DFT results

When wurtzite BAs (space group P63mc) (temperature: 300) is calculated with r2SCAN meta-GGA, the phonon thermal conductivity κph in the direction where it is highest, from the Boltzmann equation with r2SCAN at room temperature is 1165.18 W/mK, the average LTC at room temperature excluding isotope scattering, from r2SCAN Boltzmann transport calculations is 1236.05 W/mK, the proportion of heat-carrying phonon scattering due to four-phonon interactions in an r2SCAN BTE calculation at room temperature is 24.6 %, the mean free path above which phonons carry half of the heat at room temperature (Boltzmann transport, r²SCAN) is 1044.5 nm, the a-axis lattice thermal conductivity at room temperature (r2SCAN, phonon BTE) is 1165.18 W/mK and the κ_lat,b (300 K, BTE, r2SCAN) is 1165.18 W/mK. As measured, BAs (zincblende, F-43m) has a thermal conductivity of 1160 W/(m K) (single crystal, 298 K, natural boron, highest of many spots, time-domain thermoreflectance).
When zinc-blende ZnSe (temperature: 300) is calculated with r2SCAN meta-GGA, the phonon thermal conductivity κph in the direction where it is highest, from the Boltzmann equation with r2SCAN at room temperature is 19.69 W/mK, the average LTC at room temperature excluding isotope scattering, from r2SCAN Boltzmann transport calculations is 20.92 W/mK, the proportion of heat-carrying phonon scattering due to four-phonon interactions in an r2SCAN BTE calculation at room temperature is 16.1 %, the mean free path above which phonons carry half of the heat at room temperature (Boltzmann transport, r²SCAN) is 113.9 nm, the a-axis lattice thermal conductivity at room temperature (r2SCAN, phonon BTE) is 19.69 W/mK and the κ_lat,b (300 K, BTE, r2SCAN) is 19.69 W/mK. In the lab, it shows a thermal conductivity of 19 W/(m K) (300 K).
We ran r2SCAN meta-GGA on Y2Sc2Te3Se2S2 (space group No. 2) (temperature: 300) and found that its phonon thermal conductivity κph in the direction where it is highest, from the Boltzmann equation with r2SCAN at room temperature is 2.58 W/mK, its average LTC at room temperature excluding isotope scattering, from r2SCAN Boltzmann transport calculations is 2.00 W/mK, its proportion of heat-carrying phonon scattering due to four-phonon interactions in an r2SCAN BTE calculation at room temperature is 11.0 %, its mean free path above which phonons carry half of the heat at room temperature (Boltzmann transport, r²SCAN) is 11.1 nm, its a-axis lattice thermal conductivity at room temperature (r2SCAN, phonon BTE) is 2.45 W/mK and its κ_lat,b (300 K, BTE, r2SCAN) is 2.35 W/mK.
When AlSbO4 (space group Cmmm) (temperature: 300) is calculated with r2SCAN meta-GGA, the phonon thermal conductivity κph in the direction where it is highest, from the Boltzmann equation with r2SCAN at room temperature is 58.41 W/mK, the average LTC at room temperature excluding isotope scattering, from r2SCAN Boltzmann transport calculations is 44.40 W/mK, the proportion of heat-carrying phonon scattering due to four-phonon interactions in an r2SCAN BTE calculation at room temperature is 2.5 %, the mean free path above which phonons carry half of the heat at room temperature (Boltzmann transport, r²SCAN) is 72.6 nm, the a-axis lattice thermal conductivity at room temperature (r2SCAN, phonon BTE) is 27.70 W/mK and the κ_lat,b (300 K, BTE, r2SCAN) is 45.67 W/mK.